DFT results

As measured, FeO (Fm-3m) has an ordered moment of 4.03 μB (for Fe, for the composition Fe₀.₉₉O, at 8 K, by neutron diffraction, on a powder).
Task: estimate the DFT-PBE result for wüstite (FeO).
Answer: density of states within about 0.4 eV of the Fermi level 0.773 states/eV per atom, spin polarisation near the Fermi level -89.51 % and largest spin moment on one atom 3.619 μB

Q: What does DFT-HSE06 give for B substituting for C in a sheet of C (under +2% of biaxial strain in its plane, 3.12% B)?
A: The work function is 5.3 eV.

Task: estimate the PW91 result for a neutral Hf-on-Ge antisite (site 1 of 2) in HfZrGe2O8 (C2) (24-atom cell, from the pure elements) (remark: doubtful: it includes the strain energy of another functional's geometry).
Answer: defect formation energy -5.4 eV

Q: What does PET-OMAD-S (machine-learned potential) give for Ti3C2N (Immm, no. 71)?
A: The volume is 10 Å³/atom.

Q: What does DFT (LDA) give for the (110) surface of cubic BAs (F-43m) (11.8 Å film) (remark: doubtful: it includes the strain energy of another functional's geometry)?
A: The surface energy is 1.8 J/m2.

Q: What does PET-OMat-S (machine-learned potential) give for K4NaAgCl6 (Cmmm)?
A: The elastic Debye temperature is 212.5 K.

Task: estimate the DFT-PBEsol result for a neutral N vacancy in ZrHfCN (P4/mmm) (32-atom cell, from the pure elements).
Answer: defect formation energy 3.8 eV

Task: estimate the PET-OMat-S (machine-learned potential) result for a (11-20)-oriented InBP2 surface (R3m, no. 160) (t_film = 5.4 Å).
Answer: surface energy 0.1 J/m2